Calculated properties

formula, space group, case, functional, volume per atom [Å³/atom], measured
Ti2In, Cmcm, -, MS-PBEl, 18.5, -
thortveitite-type Sc2Si2O7, -, under uniaxial strain of +1% in the [001] direction, r2SCAN+D3(BJ)-ATM, 11.5, unstrained Sc2Si2O7 (C2/m): volume 11.47 Å³/atom (diffraction)
cubic LiTiRhPb, F-43m, under uniaxial strain of +0.5% in the [001] direction, PET-OMat-S (machine-learned potential), 16.4, -
orthorhombic Ag2SiS3, Imm2, -, r²SCAN, 21.1, -
LuAgZn2, Fm-3m, -, PET-OMat-S (machine-learned potential), 17.9, -
rock-salt MgSe, -, under biaxial strain of +3% in the (110) plane, r²SCAN, 21.3, -
trigonal MgCd3Hg2S6, P3m1, -, r²SCAN, 25.2, -
triclinic BaSrB2O5, P1, -, r²SCAN, 14.7, -